formula; space group; case; method; volume [A^3/atom]; observed
Ti2Au3; C2/m; -; r2SCAN; 17; -
LaNiZnGe; R3m; -; HSE12+SOC; 20; -
In5Sn; Cmmm; -; r2SCAN; 26; -
Ga3Sb3Te4Se2; P-1; -; LDA; 26; -
AgTlSnCl6; P312; -; PBEsol; 30; -
Y4Pt3Pd; P4/mmm; -; LDA; 20; -
Zr4V3CrGe4; C2/m; under an applied pressure of 5 GPa; PET-OMAD-S (machine-learned potential); 16; -
Zr6ZnSn; Pm-3; -; PBEsol; 21; -
AlBAs2; R3m; under an applied pressure of 10 GPa; CHGNet 0.3.0 (machine-learned potential); 16; -
BeCdSe2; Cm; under an applied pressure of 0.5 GPa; PET-OMAD-S+D3(BJ) (machine-learned potential); 21; -
HP3-SiS2; -; -; PBEsol; 22; volume = 21.34 Å³/atom (diffraction)
Mo2PtNi; Pmmm; -; vdW-DF; 15; -
LaCuGe; P-6m2; -; LDA; 21; -
ceria (CeO2); Fm-3m; +0.5% biaxial strain in the (111) plane; PBEsol; 13; unstrained CeO2 (Fm-3m): volume = 13.18 Å³/atom (298 K, diffraction)
ordered MgIn0.5Ga1.5O4; R-3m; -; PBEsol; 11; -
Ag2CdTiS2Se2; Fmm2; -; PBEsol; 24; -